DFT results

PET-OMAD-S+D3(BJ) (machine-learned potential) gives wurtzite BeO (+2% biaxial strain in the (10-10) plane) a V/N of 7.0 Å3/atom. Measurements on unstrained BeO (P63mc) find a volume of 6.90 Å³/atom (diffraction).
r²SCAN+D3(BJ)-ATM gives RbCsAuBi [Ama2] a V/N of 41.1 Å3/atom.
LDA predicts that SbSBr [C2/m] (at 8 GPa) has a V/N of 21.7 Å3/atom. Experiment gives SbSBr (Pnma) at ambient pressure a volume of 26.75 Å³/atom (diffraction).
r2SCAN gives CuAu-ordered AgInSe₂ [P4̄m2] a V/N of 28.0 Å3/atom. In the lab, AgInSe2 (I-42d) shows a volume of 27.00 Å³/atom (diffraction).
r2SCAN predicts that PtZnSi₄N₄ [P4₂/mcm] has a V/N of 29.0 Å3/atom.
r²SCAN+D3(BJ) gives K₃Ag₃Sb₂ [R3̄m] a V/N of 30.0 Å3/atom.
MS-B86bl predicts that Ba₂SrCdS₄ [P2/m] has a V/N of 29.0 Å3/atom.
SevenNet-0 (machine-learned potential) gives L12-ordered CoPt₃ a V/N of 14.7 Å3/atom. When CoPt3 (Pm-3m) is measured, the volume is 14.06 Å³/atom (diffraction).
rVV10 gives LaBrI₂ [Cmcm] (-3% biaxial strain in the (010) plane) a V/N of 35.9 Å3/atom.
PBE0+SOC predicts that Cd₃Zn₂S₄Se [R3m] (-0.5% uniaxial strain along [11-20]) has a V/N of 23.7 Å3/atom.
r2SCAN predicts that SiC2N4 [Pn-3m] (at 2 GPa) has a V/N of 20.6 Å3/atom.
r2SCAN predicts that KInS₂ [R3m] has a V/N of 24.1 Å3/atom. When KInS2 (C2/c) is measured, the volume is 27.91 Å³/atom (diffraction).
OFR2 gives ZrGeSb [P4/nmm] (+2% uniaxial strain along [001]) a V/N of 21.0 Å3/atom.
HSE06 predicts that TiVB₄ [Immm] has a V/N of 8.0 Å3/atom.
GFN1-xTB (tight binding) gives Al3PAs2 [Imm2] (at 2 GPa) a V/N of 20.9 Å3/atom.
r²SCAN+SOC predicts that Mo₆PtGa [Pm3̄] has a V/N of 15.3 Å3/atom.
PET-OMat-S+D3(BJ) (machine-learned potential) predicts that alpha-Bi₂SeO₅ [Aem2] (+0.8% biaxial strain in the (100) plane) has a V/N of 16.2 Å3/atom. Experimentally, unstrained Bi2SeO5 (Aem2) has a volume of 15.91 Å³/atom (293 K, diffraction).
r²SCAN-L gives BeMgCd₂Te₄ [P4̄2m] a V/N of 31.3 Å3/atom.
HISS gives La₂CuBiS₅ [Ima2] a V/N of 21.8 Å3/atom.
PBEsol gives CrCuTe₄ [P2/m] (-1.5% biaxial strain in the (100) plane) a V/N of 24.1 Å3/atom.
Stillinger-Weber (force field) gives CdZn₂S₂Se [C222] (+1% biaxial strain in the (001) plane) (remark: doubtful: it relaxed to a cell whose proportions differ from the given one's by over 8%) a V/N of 21.5 Å3/atom.
LDA gives IrGe [P213] a V/N of 14.2 Å3/atom. Measurements on IrGe (Pnma) find a volume of 15.37 Å³/atom (diffraction).
PBEsol predicts that In₂AlNAs₂ [P3m1] has a V/N of 21.6 Å3/atom.
PET-OMat-S (machine-learned potential) gives Y₂C₃N₆ [C2/m] a V/N of 13.0 Å3/atom.